WC gives Ti6InSn (P-6m2) a theoretical electronic band gap of 0.0 eV.
PET-OMat-S (machine-learned potential) gives K3Ag3Sb2 (R-3m) a lowest q = 0 optical phonon frequency ν_opt (minus sign if imaginary) of 43.24 cm^-1.
PBEsol predicts that Sr5Mg (P-6m2) has an average DOS within approximately ±0.2 eV of the Fermi level of 1.244 states/eV per atom, a directionally averaged bare plasma frequency of 1.992 eV, an ab-plane unscreened plasma frequency of 1.903 eV, a Drude ħω_p (c-axis component) of 2.161 eV, a ρ0λ averaged over transport directions of 35.27 10⁻¹⁶ Ω m² and a basal-plane resistivity scaling figure of merit (ρ0λ) of 39.74 10⁻¹⁶ Ω m².
LDA gives RuCuIr2 (Fm-3m) (remark: doubtful) a lowest q = 0 optical phonon frequency ν_opt (minus sign if imaginary) of 94.87 cm^-1.
evGW0@r2SCAN predicts that wurtzite BeTe has a theoretical electronic band gap of 3.4 eV. In the lab, BeTe (F-43m) shows a band gap of 2.8 eV (indirect).
PBEsol+DMFT predicts that hexagonal C40 TiSi2 has a maximum long-time d-shell magnetic moment in the paramagnetic phase of 0.084 μ_B, a max. instantaneous d moment of 1.636 μ_B and a quasi-particle mass in units of the bare band mass of 1.093.
r²SCAN gives Zr2Mg3Ge (Pmm2) a formation energy from the elements of -0.1 eV per atom.
MACE-MPA-0 (machine-learned potential) predicts that Hf3ZrSb2 (C2/m) has a volume per atom of 22 Å^3/atom.
PBEsol predicts that LiAgZnSiSe3Te (P1) (remark: doubtful) has a low-frequency dielectric constant of 10.
GAM gives Ba3Sc2Cu2O5S2 (I4/mmm) (-1.5% uniaxial deformation along [001]) a theoretical electronic band gap of 2.2 eV. Measurements on unstrained Ba3Sc2Cu2O5S2 (I4/mmm) find a band gap of 3.27 eV (powder, diffuse reflectance).
HSE06 predicts that Sr3Y2O6 (I4/mmm) (on the lattice of Sr3Sc2O6) has a theoretical lowest direct bandgap of 4.741 eV.
r²SCAN gives SrBePH (P3m1) a me* of 0.59 m0.